Calculated properties

| compound | space group | method | result | experiment |
|---|---|---|---|---|
| HfSiTe$_4$ | P2$_1$/m | r²SCAN+rVV10 | magnetic moment 0.00 μB/atom | - |
| Cs2PdSe2 | Immm | GGA-PBEsol | magnetic moment 0.00 μB/atom | - |
| antimony trioxide | Pnma | HSE | calculated least direct gap 4.03 eV | Sb2O3 (Pccn): optical gap = 3.32 eV (taking the transition as direct, at an unstated temperature, by diffuse reflectance, on a powder) |
| CuGaCl$_4$ | P$\bar{4}$2c | an independent-particle absorption spectrum (r²SCAN+rVV10, shifted to HSE06's gap) | birefringence at 589 nm 0.028; refractive index at 589 nm 1.84; calculated height of the onset of absorption above the band gap 0.09 eV | - |
| Sr$_4$NiAg | Pmc2$_1$ | r²SCAN | formation energy -0.06 eV/atom | - |
| Ti$_4$Mo$_3$Zn | R$\bar{3}$m | r²SCAN | volume 15.9 Å³/atom | - |
| chalcopyrite InAlAs$_2$ | - | HSE | calculated band gap 1.64 eV | - |
| LuPdAu | I4mm | r²SCAN | magnetic moment 0.00 μB/atom | - |
| Sc$_4$AgC$_2$I | P2/m | r²SCAN+rVV10 | density 5.08 g/cm³; energy above competing phases 70 meV/atom; cohesive energy 5.27 eV/atom; states at Fermi level 0.49 per eV per atom | - |
| Ta$_2$Si$_2$N$_5$ | P$\bar{6}$m2 | r²SCAN+rVV10 | volume 11.1 Å³/atom | - |
| Fe2MnSi | Fm-3m | r²SCAN | density 7.49 g/cm³; energy above competing phases 84 meV/atom; cohesive energy 4.49 eV/atom; states at Fermi level 0.58 per eV per atom | - |
| Pd2AuIn | I4/mmm | GGA-PBEsol | resistivity at 300 K 4.0 μΩ cm | - |